* B2 TiOs (space group Pm-3m): DFT (PBEsol) K0 267 GPa
* zinc-blende GaAs (space group F-43m), -1.5% uniaxial strain along [110]: WC average volume per atom 23.0 A^3/atom; vs lab value: unstrained GaAs (F-43m): volume 22.59 Å³/atom (diffraction)
* hexagonal titanium diboride: r2SCAN meta-GGA c-axis resistivity scaling figure of merit (ρ0λ) 26.50 10⁻¹⁶ Ω m²
* TaPd2 (space group Immm): DFT (PBEsol) K0 234 GPa
* YSc2GaN4 (space group Cmmm): DFT-LDA directional harmonic mean hole mass ⟨1/mh*⟩⁻¹ 0.343 m0
* YTiSn (space group P4/nmm), at the lattice parameters of YTiGe: r2SCAN meta-GGA (remark: doubtful: the average over energy may be far from the value at the Fermi level itself, and can even change the other way) density of electronic states g(E) within roughly 0.2 eV on either side of the Fermi level 0.958 states/eV per atom
* Be3ZnSe4 (space group P-43m): DFT (PBEsol) shear modulus (VRH average) 44.64 GPa, Young's modulus (Voigt–Reuss–Hill average) 112.0 GPa, highest zone-center phonon frequency of the computed cell 556.0 cm^-1, mixing energy relative to ZnSe and BeSe in the F-43m structure 23.14 meV atom⁻¹, Voigt-Reuss-Hill Poisson ratio ν_VRH 0.255, longitudinal sound speed in the polycrystalline material 5.397 km s⁻¹
* rock-salt LaSe (space group Fm-3m): r2SCAN meta-GGA density of electronic states g(E) within roughly 0.2 eV on either side of the Fermi level 0.608 states/eV per atom, average band velocity magnitude at EF 6.815 10⁵ m/s, direction-averaged ωp 5.472 eV, direction-averaged ρλ 12.06 10⁻¹⁶ Ω m²
* In2PAs (space group P-4m2): DFT (PBEsol) D_calc 5.213 g/cm3, mean nearest-neighbour (NN) spacing 2.575 Å, unit-cell parameter a 4.229 Å, unit-cell edge length c 5.977 Å, mean distance d_avg of the 4 nearest atoms from the As site 2.619 Å
* InBr (indium(I) bromide) (space group Cmcm), at the lattice parameters of InI: MS2 me* 0.28 m0
* RhTa3 (space group Pm-3m): r2SCAN meta-GGA D_calc 15.71 g/cm3, mean nearest-neighbour (NN) spacing 2.889 Å, unit-cell parameter a 4.086 Å, mean distance d_avg of the 12 nearest atoms from the Ta site 2.889 Å
* beta-nickel monoaluminide: DFT (PBEsol) average volume per atom 11.7 A^3/atom; vs lab value: volume 11.96 Å³/atom (diffraction)
* ordered Ge0.25Si0.75 (space group P3m1): r2SCAN meta-GGA calculated band-gap energy 0.55 eV
* Al3PAs2 (space group P3m1), (10-10) biaxial strain, ε = -1%: HSE06+D3(BJ) calculated Eg (direct) 2.978 eV
* RuMo (space group P-3m1): DFT (PBEsol) formation energy 0.12 eV per atom
* RbBr (rubidium bromide) (space group Fm-3m), at the lattice parameters of RbCl: PBE0@PBE calculated Eg (direct) 6.644 eV; vs lab value: unstrained RbBr (rocksalt, Fm-3m): band gap 7.4 eV